Crystal  Space group  Case  experimental value  Theory  Remark  Result
Ta2Pt2SiGe  Pmn21  -  -  PBEsol  -  atomic volume 15.3 A^3/atom
Ti4W  P21/m  -  -  r²SCAN  -  formation energy from the elements 0.05 eV atom⁻¹
Fe3As  Pm-3m  (111) surface, 4.1 Å film  -  LDA  -  DOS within ~0.2 eV of EF 0.879 states/eV per atom; highest spin magnetic moment among all atomic sites 1.976 Bohr magnetons; E_MCA (positive: easy axis, negative: easy plane) 0.129 meV per atom; MCA energy per film area (positive: easy axis, negative: easy plane) 0.785 mJ/m²; orbital moment of the most magnetic element 0.045 Bohr magnetons
SrFe2OSe2  Pmmn  P substituting for Se, 1 in 8  -  r²SCAN  not the ground state  a-axis length 3.951 angstrom; unit-cell parameter b 9.537 angstrom; lattice parameter c 6.632 angstrom; average distance from the dopant site to its 3 nearest neighbors 2.352 angstrom; change in cell volume per atom 0.351 %
Ag3Cu  P63/mmc  -  -  LDA (VWN)  -  DOS within ~0.2 eV of EF 0.315 states/eV per atom
CoCuSn4  P4/mmm  Mn substituting for Cu, 1 in 4  -  LDA  doubtful  M_tot per cell 2.81 Bohr magnetons
AuSn4  I41/a  -  AuSn4 (Aea2): formation enthalpy = -39.5 kJ/mol, or -0.0819 eV per atom (by solution calorimetry)  optB86b-vdW  doubtful: it includes the strain energy of another functional's geometry  formation energy from the elements -0.08 eV atom⁻¹
Al5Co4Zn  P4/mmm  (110)-oriented surface, 4.0 Å film  -  vdW-DF  -  work function Φ 4.47 eV
B2BaRh2  I4/mmm  -  a = 3.915 Å  r²SCAN  -  a-axis length 3.911 angstrom; lattice parameter c 11.43 angstrom
BaRhIrSn2  P4/nmm  Ag substituting for Rh, 25% Ag  -  r²SCAN  -  a-axis length 4.714 angstrom; lattice parameter c 10.68 angstrom; average distance from the dopant site to its 4 nearest neighbors 2.780 angstrom; change in cell volume per atom 1.738 %
Ge5Ni2Pt6Si3Sr4  Fmm2  -  -  r²SCAN  -  mass per unit volume 9.256 g/cm³; average nearest-neighbor distance 2.625 angstrom; a-axis length 8.609 angstrom; unit-cell parameter b 8.649 angstrom; lattice parameter c 20.10 angstrom; average distance from Si to its 4 nearest neighbors 2.461 angstrom
SrLaCo  Cmcm  (100) surface, 3.9 Å film  -  PBEsol  doubtful: a label or description may not fit the structure that was computed  work function Φ 2.71 eV